Compound & Space group & System & Method & Remark & Result & expt. \\
\hline
GePd$_2$S$_6$ & C2/m, monoclinic & - & r2SCAN & - & energy at which optical absorption first reaches 10 per micrometre 1.386 eV; optical reflectivity at a wavelength of 589 nm 50.06 %; real part of the complex refractive index at 589 nm 4.599; imaginary part of the refractive index at 589 nm 2.343; real part of the complex refractive index at 193 nm 2.084; imaginary part of the refractive index at 193 nm 1.390 & - \\
B$_2$GeMgO$_6$ & R-3, rhombohedral & external pressure of 8 GPa & TM & - & energy at which optical absorption first reaches 10 per micrometre 6.191 eV; optical reflectivity at a wavelength of 589 nm 8.977 %; real part of the complex refractive index at 589 nm 1.856; imaginary part of the refractive index at 589 nm 0.000; real part of the complex refractive index at 193 nm 2.245; imaginary part of the refractive index at 193 nm 0.186 & - \\
cubic CdF$_3$K & Pm-3m, cubic & with the lattice vectors of RbCdF$_3$ & r2SCAN+rVV10 & - & energy at which optical absorption first reaches 10 per micrometre 5.869 eV; optical reflectivity at a wavelength of 589 nm 3.685 %; real part of the complex refractive index at 589 nm 1.475; imaginary part of the refractive index at 589 nm 0.000; real part of the complex refractive index at 193 nm 1.725; imaginary part of the refractive index at 193 nm 0.290 & unstrained CdF3K (Pnma): refractive index 1.46 (at 589 nm) \\
strontium tin chloride Sr$_2$SnCl$_8$ & C2/m, monoclinic & - & r2SCAN & - & energy at which optical absorption first reaches 10 per micrometre 4.345 eV; optical reflectivity at a wavelength of 589 nm 9.077 %; real part of the complex refractive index at 589 nm 1.862; imaginary part of the refractive index at 589 nm 0.000; real part of the complex refractive index at 193 nm 2.453; imaginary part of the refractive index at 193 nm 0.353 & - \\
lithium tantalum oxide Li$_7$TaO$_6$ & R3, rhombohedral & shear strain of +0.75% between the [0001] and [11-20] directions & r2SCAN & - & energy at which optical absorption first reaches 10 per micrometre 5.269 eV; optical reflectivity at a wavelength of 589 nm 9.473 %; real part of the complex refractive index at 589 nm 1.889; imaginary part of the refractive index at 589 nm 0.000; real part of the complex refractive index at 193 nm 1.817; imaginary part of the refractive index at 193 nm 1.177 & - \\
Mg$_2$S$_2$SeTeZn$_2$ & Pm, monoclinic & with the lattice vectors of Mg$_2$Cd$_2$S$_2$TeSe & HSE06 & - & energy at which optical absorption first reaches 10 per micrometre 3.806 eV; optical reflectivity at a wavelength of 589 nm 16.65 %; real part of the complex refractive index at 589 nm 2.379; imaginary part of the refractive index at 589 nm 0.013; real part of the complex refractive index at 193 nm 2.319; imaginary part of the refractive index at 193 nm 1.512 & - \\
Cu$_2$GeS$_4$Zn & Pmn2$_1$, orthorhombic & external pressure of 12 GPa & r2SCAN & - & energy at which optical absorption first reaches 10 per micrometre 2.797 eV; optical reflectivity at a wavelength of 589 nm 26.08 %; real part of the complex refractive index at 589 nm 3.077; imaginary part of the refractive index at 589 nm 0.171; real part of the complex refractive index at 193 nm 2.624; imaginary part of the refractive index at 193 nm 1.597 & Cu2GeS4Zn (phase not stated) at ambient pressure: refractive index 2.65 (at 886 nm, at photon energy 1.4 eV) \\
As$_4$Mg$_2$SiSn & I-4, tetragonal & +2% (100) biaxial strain & mTASK & - & energy at which optical absorption first reaches 10 per micrometre 2.708 eV; optical reflectivity at a wavelength of 589 nm 24.93 %; real part of the complex refractive index at 589 nm 2.995; imaginary part of the refractive index at 589 nm 0.000; real part of the complex refractive index at 193 nm 2.050; imaginary part of the refractive index at 193 nm 2.106 & - \\
Cl$_4$I$_2$Na$_2$Sn & I4/mmm, tetragonal & - & HSE06 & - & energy at which optical absorption first reaches 10 per micrometre 4.054 eV; optical reflectivity at a wavelength of 589 nm 9.601 %; real part of the complex refractive index at 589 nm 1.898; imaginary part of the refractive index at 589 nm 0.000; real part of the complex refractive index at 193 nm 2.910; imaginary part of the refractive index at 193 nm 0.646 & - \\
MgO$_4$SiZn & Cm, monoclinic & - & PBEsol & - & energy at which optical absorption first reaches 10 per micrometre 4.366 eV; optical reflectivity at a wavelength of 589 nm 10.29 %; real part of the complex refractive index at 589 nm 1.944; imaginary part of the refractive index at 589 nm 0.000; real part of the complex refractive index at 193 nm 2.032; imaginary part of the refractive index at 193 nm 0.436 & - \\
chalcopyrite BCuSe$_2$ & - & -4.5% biaxial strain in (001), no Poisson relaxation & SOGGA11 & - & energy at which optical absorption first reaches 10 per micrometre 2.556 eV; optical reflectivity at a wavelength of 589 nm 34.57 %; real part of the complex refractive index at 589 nm 3.851; imaginary part of the refractive index at 589 nm 0.095; real part of the complex refractive index at 193 nm 2.849; imaginary part of the refractive index at 193 nm 1.903 & - \\
rubidium cobalt hydride Rb$_3$CoH$_6$ & Fm-3m, cubic & - & HSE06 & - & energy at which optical absorption first reaches 10 per micrometre 5.258 eV; optical reflectivity at a wavelength of 589 nm 8.270 %; real part of the complex refractive index at 589 nm 1.807; imaginary part of the refractive index at 589 nm 0.000; real part of the complex refractive index at 193 nm 1.928; imaginary part of the refractive index at 193 nm 1.171 & - \\
ordered Mg$_{0.4}$Hg$_{0.6}$Te & I-4m2, tetragonal & - & r2SCAN & - & energy at which optical absorption first reaches 10 per micrometre 1.842 eV; optical reflectivity at a wavelength of 589 nm 33.73 %; real part of the complex refractive index at 589 nm 3.496; imaginary part of the refractive index at 589 nm 0.942; real part of the complex refractive index at 193 nm 1.786; imaginary part of the refractive index at 193 nm 2.167 & - \\
MgTe & F-43m & -4.5% uniaxial strain along [111] & LDA & - & energy at which optical absorption first reaches 10 per micrometre 3.427 eV; optical reflectivity at a wavelength of 589 nm 22.27 %; real part of the complex refractive index at 589 nm 2.788; imaginary part of the refractive index at 589 nm 0.006; real part of the complex refractive index at 193 nm 1.476; imaginary part of the refractive index at 193 nm 2.515 & - \\
Mg$_2$SSn$_2$Te$_3$ & P4mm, tetragonal & - & HSE06 & - & energy at which optical absorption first reaches 10 per micrometre 1.119 eV; optical reflectivity at a wavelength of 589 nm 37.58 %; real part of the complex refractive index at 589 nm 3.396; real part of the complex refractive index at 193 nm 1.488; imaginary part of the refractive index at 193 nm 2.163 & - \\
Cd$_2$S$_3$SeZn$_2$ & Pmm2, orthorhombic & - & CAM-B3LYP & - & energy at which optical absorption first reaches 10 per micrometre 5.230 eV; optical reflectivity at a wavelength of 589 nm 12.29 %; real part of the complex refractive index at 589 nm 2.080; imaginary part of the refractive index at 589 nm 0.000; real part of the complex refractive index at 193 nm 2.641; imaginary part of the refractive index at 193 nm 0.283 & - \\
GeIO$_6$Sc & P312, trigonal & - & LDA & doubtful: the cell's symmetry or starting geometry may have kept it from a lower structure & energy at which optical absorption first reaches 10 per micrometre 2.139 eV; optical reflectivity at a wavelength of 589 nm 20.64 %; real part of the complex refractive index at 589 nm 2.572; imaginary part of the refractive index at 589 nm 0.451; real part of the complex refractive index at 193 nm 2.195; imaginary part of the refractive index at 193 nm 1.161 & - \\
8H-CSi & - & shear strain of +1.8% between the [11-20] and [1-100] directions & TM & - & energy at which optical absorption first reaches 10 per micrometre 4.501 eV; optical reflectivity at a wavelength of 589 nm 22.55 %; real part of the complex refractive index at 589 nm 2.808; imaginary part of the refractive index at 589 nm 0.000; real part of the complex refractive index at 193 nm 3.777; imaginary part of the refractive index at 193 nm 1.886 & unstrained CSi (4H, P63mc): refractive index 2.6 \\
BLiSe$_2$ & I-42d, tetragonal & - & GW (G0W0 from HSE06) & - & energy at which optical absorption first reaches 10 per micrometre 5.071 eV; optical reflectivity at a wavelength of 589 nm 17.35 %; real part of the complex refractive index at 589 nm 2.428; imaginary part of the refractive index at 589 nm 0.000; real part of the complex refractive index at 193 nm 3.067; imaginary part of the refractive index at 193 nm 1.574 & - \\
Ca4HfPtO8 & P2/m & -3% biaxial strain in the (010) plane & PBEsol & - & energy at which optical absorption first reaches 10 per micrometre 3.175 eV; optical reflectivity at a wavelength of 589 nm 17.10 %; real part of the complex refractive index at 589 nm 2.410; imaginary part of the refractive index at 589 nm 0.016; real part of the complex refractive index at 193 nm 2.270; imaginary part of the refractive index at 193 nm 1.123 & - \\
hexagonal diamond Si & - & - & r2SCAN & - & energy at which optical absorption first reaches 10 per micrometre 2.731 eV; optical reflectivity at a wavelength of 589 nm 36.55 %; real part of the complex refractive index at 589 nm 4.058; imaginary part of the refractive index at 589 nm 0.013; real part of the complex refractive index at 193 nm 1.067; imaginary part of the refractive index at 193 nm 2.837 & Si (diamond, Fd-3m): refractive index 3.476 (at 1543 nm, reflectance from nonlinear interferometer visibility) \\
BaHfP2O8 & P-3m1 & - & DD-RSH-CAM & - & energy at which optical absorption first reaches 10 per micrometre 9.210 eV; optical reflectivity at a wavelength of 589 nm 4.982 %; real part of the complex refractive index at 589 nm 1.575; imaginary part of the refractive index at 589 nm 0.000; real part of the complex refractive index at 193 nm 1.679; imaginary part of the refractive index at 193 nm 0.000 & - \\
C$_7$Si$_4$Ti$_3$ & R3m, rhombohedral & - & BEEF-vdW & - & energy at which optical absorption first reaches 10 per micrometre 1.340 eV; optical reflectivity at a wavelength of 589 nm 36.56 %; real part of the complex refractive index at 589 nm 3.865; imaginary part of the refractive index at 589 nm 0.838; real part of the complex refractive index at 193 nm 2.546; imaginary part of the refractive index at 193 nm 2.040 & - \\
Al2PbZrO6 & R3 & - & r2SCAN0 & - & energy at which optical absorption first reaches 10 per micrometre 5.760 eV; optical reflectivity at a wavelength of 589 nm 12.05 %; real part of the complex refractive index at 589 nm 2.063; imaginary part of the refractive index at 589 nm 0.000; real part of the complex refractive index at 193 nm 2.436; imaginary part of the refractive index at 193 nm 0.261 & - \\